Computed values

When the (010) surface of NbMo₄ (Fmmm) (4.5 Å slab) is calculated with PET-MAD-S 1.6 (machine-learned potential), the surface energy σ is 2.67 J/m2.

When the (0001) surface of Mg₃ZnAl₃ (P6₃/m) (11.7 Å slab) is calculated with PET-MAD-S 1.6 (machine-learned potential), the surface energy σ is 0.68 J/m2.

Experiment gives bulk SiBiTe3 (R-3) a band gap of 0.25 eV (infrared absorption edge). When a free-standing 2D crystal of SiBiTe₃ (R-3) (3L) is calculated with rev-vdW-DF2, the calculated minimum direct band gap is 1.073 eV.

We ran AM05 on a neutral Hf vacancy defect (site 4 of 5) in Hf₅ZrN₄O₆ (Cm) (pure-element reservoirs, 32-atom supercell) (remark: doubtful: it includes the strain energy of another functional's geometry) and found that its ΔE_f is 13.63 eV.

We ran DFT (PBEsol) on Rh2Au3Zn4 (P-3m1) (remark: without LO-TO splitting) and found that its highest optical phonon frequency at Γ is 210 cm^-1.

When the (11-20) surface of YGaSe2 (R-3m) (6.0 Å film) is calculated with BEEF-vdW (remark: doubtful: it includes the strain energy of another functional's geometry), the surface energy σ is 0.73 J/m2.

When the (10-10) surface of ScPtNiGa (P63mc) (10.8 Å film) is calculated with DFT (PBEsol), the surface energy σ is 2.07 J/m2.

When Na₄BaAs₂ (R-3m) is calculated with OFR2, the reciprocal of the direction-averaged inverse hole effective mass is 0.690 m₀.